orthorhombic Au₆IBr₃ (Cmcm)
functional: r2SCAN
theoretical lowest direct bandgap: 1.90 eV

monoclinic CoThI₅Br (C2/m)
functional: r2SCAN+U
theoretical lowest direct bandgap: 1.82 eV

Sr2InTaO6 (P21/m)
functional: HSE06
theoretical lowest direct bandgap: 5.16 eV
experiment: Sr2InTaO6 (P21/c): band gap = 3.84 eV (powder, diffuse reflectance)

trigonal Mg₂Al₂S₅ (P3̄m1)
functional: HSE06
theoretical lowest direct bandgap: 3.22 eV

Sb2Te2Se (R3m)
functional: HSE06
theoretical lowest direct bandgap: 0.30 eV
experiment: Sb2Te2Se (alloy, R-3m): band gap = 0.24 eV (300 K, infrared transmission)

orthorhombic KFe₂S₃ (Cmcm)
functional: r2SCAN
theoretical lowest direct bandgap: 1.42 eV

cubic Rb₂LiAlF₆ (Fm3̄m)
functional: PBE0
theoretical lowest direct bandgap: 10.53 eV
density ρ: 3.93 g/cm³
decomposition energy (negative if stable): 25 meV atom⁻¹

rhombohedral CsSnF₃ (R3m)
functional: HSE06
theoretical lowest direct bandgap: 4.13 eV

monoclinic Cs₂O (P2₁/c)
functional: HSE06
theoretical lowest direct bandgap: 2.39 eV
experiment: Cs2O (R-3m): smallest direct gap = 2.2 eV (powder, 4.2 K, optical absorption)

monoclinic Cs₂ZnSiO₄ (Cm)
functional: HSE06
theoretical lowest direct bandgap: 5.77 eV

tetragonal Ba₂CoSbO₆ (P4mm)
functional: HSE06
theoretical lowest direct bandgap: 3.18 eV
density ρ: 6.87 g/cm³

monoclinic BeCoF₅ (C2/c)
functional: r2SCAN+U
theoretical lowest direct bandgap: 2.38 eV

Cs2HgPdF6 (I4/mmm)
functional: HSE06
theoretical lowest direct bandgap: 3.03 eV

tetragonal AgBaSeF (P4/nmm)
functional: HSE06
theoretical lowest direct bandgap: 2.33 eV

rhombohedral As₂O₃ (R3m)
functional: HSE06
theoretical lowest direct bandgap: 4.45 eV
experiment: As2O3 (monoclinic, P21/c): band gap = 4.0 eV

CdGa2SiN4 (I-4)
functional: HSEsol
theoretical lowest direct bandgap: 2.94 eV
density ρ: 6.15 g/cm³

trigonal LuHfN₂Cl (P3m1)
functional: HSE06
theoretical lowest direct bandgap: 3.37 eV

tetragonal Li₂MnSiO₄ (I4̄2m)
functional: r2SCAN+U
theoretical lowest direct bandgap: 4.01 eV

tetragonal Ba₂TiTeO₆ (P4mm)
functional: HSE06
theoretical lowest direct bandgap: 3.30 eV
density ρ: 6.11 g/cm³
decomposition energy (negative if stable): 109 meV atom⁻¹

cubic Tl₃SbS₄ (I4̄3m)
functional: HSEsol
theoretical lowest direct bandgap: 1.99 eV
density ρ: 6.39 g/cm³
decomposition energy (negative if stable): 30 meV atom⁻¹
experiment: Tl3SbS4 (P1): density = 6.45 g/cm³ (X-ray density, X-ray diffraction)

alpha-alane (AlH₃)
functional: HSE06
theoretical lowest direct bandgap: 3.59 eV
experiment: optical gap = 3.72 eV (powder, UV-vis diffuse reflectance absorption edge)

K4InBr5 (I4/m)
functional: HSEsol
theoretical lowest direct bandgap: 3.55 eV
density ρ: 3.18 g/cm³
decomposition energy (negative if stable): 15 meV atom⁻¹

rhombohedral RbTaN₂ (R3̄m)
functional: HSE06
theoretical lowest direct bandgap: 2.79 eV
experiment: RbTaN2 (Pbca): band gap = 2.5 eV (powder, diffuse reflectance)

rhombohedral AgCrS₂ (R3m)
functional: HSE06
theoretical lowest direct bandgap: 2.57 eV

HgInAlTe4 (I-4)
functional: HSE06
theoretical lowest direct bandgap: 1.74 eV

monoclinic Na₂TlLuO₄ (P2/m)
functional: HSE06
theoretical lowest direct bandgap: 2.63 eV

monoclinic Lu₇Cr₅O₁₈ (P2₁/c)
functional: r2SCAN+U
theoretical lowest direct bandgap: 3.00 eV

HfZr2O6 (P42/nmc)
functional: HSE06
theoretical lowest direct bandgap: 5.86 eV

TlAuI2 (C2/m)
functional: HSE06
theoretical lowest direct bandgap: 3.56 eV
density ρ: 5.66 g/cm³
decomposition energy (negative if stable): 11 meV atom⁻¹

vacancy-ordered double perovskite Cs₂TeBr₆
functional: HSEsol
theoretical lowest direct bandgap: 2.86 eV
theoretical energy gap including spin-orbit interaction: 2.49 eV
density ρ: 4.48 g/cm³
decomposition energy (negative if stable): -102 meV atom⁻¹
experiment: optical gap = 2.2 eV (optical)

monoclinic NbOI₃ (C2)
functional: HSE06
theoretical lowest direct bandgap: 1.57 eV

trigonal Li₂Mg₃Te₄ (P3̄m1)
functional: HSEsol
theoretical lowest direct bandgap: 2.73 eV
density ρ: 4.55 g/cm³
decomposition energy (negative if stable): 28 meV atom⁻¹